Simulation summary

BaCdGa4O8 (Imm2)
functional: r2SCANh
calculated minimum direct band gap: 3.93 eV
bandgap calculated with spin–orbit coupling (SOC): 3.89 eV
density: 5.73 g/cm^3
E_compound − E_competing phases: 22 meV/atom

Sr2GaGeP (P21/m)
functional: r2SCAN+rVV10
formation enthalpy: -0.87 eV atom⁻¹

delafossite copper aluminum oxide (R-3m)
functional: HSE
net magnetic moment μ: 0.00 Bohr magnetons per atom

CdIn4P4S (R3m), temperature: 300, grain: 20
functional: r2SCAN+rVV10
c-axis lattice thermal conductivity at 300 K from the Boltzmann transport equation with r2SCAN: 15.76 W/m-K

YZr3N4 (Cmmm)
functional: r²SCAN
lowest principal value of ρe-ph at 300 K from the r2SCAN functional: 17.21 μΩ·cm
ratio of the largest to the smallest principal resistivity calculated with r2SCAN: 1.05
electron-phonon resistivity at 77 K in the Ziman approximation: 1.54 μΩ·cm
temperature coefficient of resistivity (TCR) due to electron-phonon scattering at 300 K, calculated with r2SCAN: 0.434 % per K
Drude relaxation time at 300 K (r2SCAN): 6.0 fs
Drude plasma frequency calculated with r2SCAN: 6.81 eV

LiAg2Cd (Pmmn)
functional: G0W0 from r2SCAN
G0W0 electron lifetime at 2 eV: 10.3 fs
mean free path for inelastic scattering of 2 eV electrons at the G0W0 level: 12.2 nm
mean free path for inelastic scattering of 5 eV electrons at the G0W0 level: 2.98 nm
quasihole lifetime at 2 eV from one-shot GW: 7.8 fs
hole IMFP at 2 eV (G0W0): 8.3 nm

Ga3AlP4(311) surface (P-43m)
functional: r2SCAN+rVV10
E_surf: 1.33 J/m²

chalcopyrite silver gallium selenide
functional: r2SCANh
mean atomic volume: 24.8 Å3/atom
experiment: volume 24.26 Å³/atom (diffraction)

Bi2SiO5 (Cmc21)
functional: a fit to the RPA's screening (on r2SCAN's bands)
screening parameter: 1.34 Å⁻¹

LiPrIn2 (Cmcm)
functional: r2SCAN+rVV10
B0: 52 GPa

YRh6P4 (P-6)
functional: r²SCAN
hyperbolic bandwidth: 0.00 eV
chroma C*: 1
CIELAB lightness: 76
a*: -1
b* (yellowness/blueness): 0.0
smallest principal value of ħω_p: 1.54 eV

Zn3BeS4 (I-42m), temperature: 600, bands: hse06, carriers: electrons, doping: 19
functional: AMSET without the carriers' screening of phonons (r2SCAN's bands fitted to HSE06's, with spin-orbit coupling)
AMSET electron drift mobility at T = 600 K: 65 cm2/V·s
AMSET-calculated n-type mobility at 600 K along the axis with the second-highest mobility: 67 cm2/V·s
ratio of POP to total scattering rate for electrons in the pristine crystal at T = 600 K: 96 %
inverse electron lifetime due to polar phonons in the impurity-free crystal at 600 K: 93.5 per ps
μe (n = 10¹⁹ cm⁻³, 600 K, AMSET): 46 cm2/V·s
σ (AMSET, ne = 10¹⁹ cm⁻³, T = 600 K): 74 S/cm